When paramelaconite (Cu4O3) (+3.6% biaxial strain in (001), no Poisson relaxation) is calculated with DFT-LDA (remark: doubtful), the E_strained − E_unstrained is 20.77 meV per atom. When a two-dimensional structure of Al4TeSe2S is calculated with r2SCAN meta-GGA (remark: doubtful), the electron affinity is 3.7 eV. When Co6ZrSi6 (space group No. 191) is calculated with TPSS, the density of electronic states g(E) within roughly 0.4 eV on either side of the Fermi level is 0.590 states/eV per atom. When Al2ScYO6 (space group No. 146) is calculated with mBJ (remark: doubtful), the orientationally averaged effective hole mass (harmonic average) is 2.063 m_0. We ran DFT (PBE) on neodymium monosulfide (NdS) (space group No. 225) (uniaxially strained by +1.2% along [001]) and found that its density of electronic states g(E) within roughly 0.2 eV on either side of the Fermi level is 1.849 states/eV per atom, its Fermi-surface average of vF is 1.284 10⁵ m/s, its spin polarization ratio near the Fermi energy is 84.73 %, its maximum atom-resolved spin moment is 3.370 μ_B, its E_strained − E_unstrained is 1.844 meV per atom and its σ (uniaxial, tension positive) is 1.831 GPa. When Mg2Ag3In3 (space group P-6m2) (+2.4% biaxial strain in the (0001) plane) is calculated with DFT-LDA, the density of electronic states g(E) within roughly 0.2 eV on either side of the Fermi level is 0.280 states/eV per atom, the E_strained − E_unstrained is 7.298 meV per atom and the average in-plane stress (σxx + σyy)/2 (tensile > 0) is 2.448 GPa. When ordered CdS0.2Se0.8 (space group No. 160) is calculated with DFT-LDA, the calculated band gap is 0.4 eV. In experiments on Mg0.5Zn0.5O (alloy, P63mc), the band gap is 4.5 eV (film). We ran GW (G0W0 from PBE) on ordered Mg0.5Zn0.5O (space group No. 166) (uniaxial strain ∥ [0001]: +2.4%, transverse dimensions constant) and found that its calculated smallest direct gap is 4.280 eV. When HgCaCl3 (space group No. 161) is calculated with DFT (PBEsol), the V/N is 28 A^3/atom. We ran r2SCAN meta-GGA on tetragonal Ruddlesden-Popper Hf2Sr3O7 (space group No. 139) and found that its V/N is 15 A^3/atom. Experiment gives SiO2 (P42/mnm) an optical gap of 8.75 eV (single crystal, 290 K, optical absorption threshold). When high quartz (silica) is calculated with rSCAN, the calculated smallest direct gap is 6.385 eV. When WMoS2Se2 (space group P-6m2) (at 2 GPa) is calculated with GFN1-xTB (tight binding), the wavenumber of the lowest-lying optical phonon at the Brillouin zone centre (negative if imaginary) is 30.72 cm-1.